First-principles data

Q: What does r²SCAN+U give for Cr2O3 (Ia-3)?
A: The volume per atom is 10.0 Å³ per atom.
When Cr2O3 (R-3c) is measured, the volume is 9.62 Å³/atom (diffraction).

Q: What does r2SCAN give for NiRbO2 (P-1)?
A: The volume per atom is 16.2 Å³ per atom.

Q: What does r²SCAN+U give for Fe3Sc2GaO9 (P-3c1)?
A: The shear modulus is 77 GPa and the tensile modulus is 203 GPa.

Q: What does r2SCAN give for AlGe3MoN5 (P1)?
A: The formation energy is -0.52 eV atom⁻¹.